When PtNi2Cu3 in P-6m2 is calculated with HSE06, the formation energy per atom is 0.07 eV/atom.

When Ba2SnSbO6 in Fm-3m is calculated with LDA (VWN), the calculated VBM–CBM gap is 0.00 eV.

When CdLuNO in Pmma is calculated with rev-vdW-DF2, the V/N is 15.4 A^3/atom.

We ran HSE06 on LiSi2P3 in Imm2 and found that its calculated VBM–CBM gap is 0.77 eV.

When Cs2POF5 in I4mm is calculated with SevenNet-l3i5 (machine-learned potential), the bulk modulus B is 16 GPa.

When A15 Mo3Ga in Pm-3n is calculated with TM, the formation energy per atom is -0.23 eV/atom. In the lab, Mo3Ga (Pm-3n) shows a formation enthalpy of -66.4 kJ/mol (powder, high-temperature direct synthesis calorimetry).

We ran SOGGA on Au2InSn3 in P-4m2 and found that its formation energy per atom is -0.19 eV/atom.

When MgPbTi2O6 in Pmm2 is calculated with N12 (remark: doubtful), the hole effective mass (harmonic mean over directions) is 1.747 m0.

We ran HSE06 on SrMgAsH in P3m1 and found that its calculated VBM–CBM gap is 2.32 eV.

We ran WC on Li2NaAuO in P4/mmm and found that its hole effective mass (harmonic mean over directions) is 0.344 m0.

When Cd2ZnSeTe2 in I-4m2 is calculated with PBEsol+D3, the arithmetic mean of the Voigt and Reuss shear moduli is 16.89 GPa, the Young's modulus E in the Hill approximation is 45.76 GPa, the elastic stiffness coefficient c11 is 80.71 GPa, the elastic stiffness coefficient c12 is 31.36 GPa and the elastic stiffness coefficient c13 is 45.49 GPa.

We ran OFR2 on AgBTeSe in I2_12_12_1 and found that its formation energy per atom is 0.01 eV/atom.

We ran r²SCAN on NiSbTe in Pmn2_1 and found that its bulk resistivity at room temperature is 19.2 μΩ-cm.

We ran PBEsol on Nb8Au in I4/mmm and found that its V/N is 17.5 A^3/atom.

When Pd2Ag2Al in I4/mmm (+4.5% [100]/[001] shear strain) is calculated with PBEsol (remark: without LO-TO splitting), the highest phonon wavenumber at q = 0 (without LO–TO splitting) is 342 1/cm.

When CaZnOS in P63mc is calculated with MACE-MPA-0 (machine-learned potential), the V/N is 17.7 A^3/atom.

When InGaAl2P4 in Cm (-1.5% biaxial strain in the (001) plane) is calculated with PBEsol, the calculated VBM–CBM gap is 1.27 eV.

When TaSi2 in P4/nmm is calculated with HISS, the electronic density of states near the Fermi level (within about 0.2 eV) is 0.249 states/eV per atom.

When GaO in Imm2 (ε_[010] = +0.5%, uniaxial) is calculated with LDA, the V/N is 15.0 A^3/atom.

When Au4SiP in R-3m is calculated with TM, the V/N is 17.8 A^3/atom.

We ran GW (G₀W₀@r2SCAN) on K2PdO3 in C2/m and found that its calculated VBM–CBM gap is 2.01 eV.

We ran PET-MAD-S 1.6+D3(BJ) (machine-learned potential) on TiGe2C3 in P6_3mc and found that its bulk modulus B is 160 GPa.

When Ga2AlBN4 in P-42m (+0.75% biaxial strain in the (001) plane) is calculated with PBEsol (remark: without LO-TO splitting), the highest phonon wavenumber at q = 0 (without LO–TO splitting) is 745 1/cm.

When V2IrCu in P4/mmm is calculated with PBEsol, the Θ_D (elastic) is 391.2 K.